* (0001) BaSb2B2O7 surface (space group R32, no. 155): r2SCAN+rVV10 (remark: may be polar) E_surf 1.73 J/m2
* Ni2Os (space group Immm, no. 71): DFT (r2SCAN) bulk elastic modulus 289 GPa
* GeSiS4 (space group I-4, no. 82), interstitial Mg atom: DFT (r2SCAN) insertion voltage for a single Mg atom 0.28 V, relaxation volume of one Mg interstitial 29.0 Å3, Mg-induced change in net cell magnetic moment (one atom added) 0.00 μB
* Co21Ge2B6 (space group Fm-3m, no. 225): DFT (r2SCAN) modulus of rigidity 88 GPa, E 236 GPa
* CdInSbTe (space group Pmm2, no. 25): DFT (r2SCAN) magnetic moment per atom 0.00 μB per atom
* RbTlHfSe3 (space group P21/m, no. 11): r2SCAN+rVV10 bulk elastic modulus 28 GPa
* Al3BN4 (space group Cm): DFT (r2SCAN) magnetic moment per atom 0.00 μB per atom
* La27MgIr17 (space group P1, no. 1), dilute Mg solute: DFT (r2SCAN) (remark: with the Mg on La) impurity solution enthalpy -0.57 eV, enthalpy of solution of the dopant at saturation -0.21 eV, volume change per dopant atom -5.7 Å3, dopant–vacancy binding energy -0.03 eV
* Ca2MgO3 (space group P-3m1), Na on Mg's site: the study of a defect (r2SCAN, against HSE06's band edges, with one trapped carrier's self-interaction removed) mid-gap defect formation energy in the most favourable chemical-potential limit -1.16 eV, formation energy of the defect on its preferred site (Fermi level at midgap, most favourable chemical potentials) -1.16 eV
* (103) Er2B4C surface (space group Immm, no. 71): DFT (r2SCAN) E_vac − EF 3.41 eV
* Sn2Ge3Te5 (space group R3m, no. 160): r2SCAN+rVV10 E_form -0.13 eV per atom
* SrAu3Zn2 (space group Cmcm, no. 63): DFT (r2SCAN) E_form -0.55 eV per atom
* RbSnF3 (space group R-3), (0001) surface: r2SCAN+rVV10 (remark: about 0.8 eV less on a face of like energy) semilocal electron affinity χ = E_vac − EC 1.24 eV, ionisation energy I at the semilocal level 5.39 eV
* Hf3FeGe3 (space group C2/m, no. 12): DFT (r2SCAN) mass density 11.22 g/cm^3, formation energy with respect to competing phases 35 meV atom⁻¹, atomisation energy per atom 5.66 eV per atom, N(EF) 0.40 per eV per atom
* zinc telluride (space group P4/nmm, no. 129): r2SCAN+D4 volume per atom 28.0 Å³/atom; vs measured: ZnTe (F-43m): volume 28.08 Å³/atom (diffraction)
* magnesium peroxide (space group Pa-3, no. 205), Li substitutional on Mg: the study of a defect in HSE06 (with r2SCAN's lattice and size correction) defect acceptor charge transition level (CTL) relative to EV from the HSE06 hybrid functional 1.12 eV, HSE06 energy separation between the deepest defect level and the nearest band edge 1.12 eV
* oP10-chromium tetraboride: DFT (r2SCAN) magnetic moment per atom 0.00 μB per atom
* (201) TiTa2B2 surface (space group P4/mbm, no. 127): DFT (r2SCAN) E_surf 3.05 J/m2
* LuAu2 (space group I4/mmm, no. 139): DFT (r2SCAN) E_form -0.92 eV per atom
* Ta3NbC4 (space group Cmmm, no. 65), neutral C vacancy: DFT (r2SCAN) vacancy-induced change in total magnetic moment 0.00 μB
* (110) LiPdGa2 surface (space group Fm-3m, no. 225): DFT (r2SCAN) E_vac − EF 3.68 eV
* (100) Cu2BeGeTe4 surface (space group I-4, no. 82): the study of adsorption in HSE06+D4 (starting from r2SCAN's structures) HSE06-D4 adsorption energy of CO -1.00 eV
* MnCoGa (space group P-3m1, no. 164): DFT (r2SCAN) modulus of rigidity 65 GPa, E 168 GPa
* Ta3Al2C (space group P4132, no. 213), C self-interstitial: DFT (r2SCAN) C–host binding energy for a single guest atom -2.13 eV, relaxation volume of one C interstitial 6.5 Å3, C-induced change in net cell magnetic moment (one atom added) 0.00 μB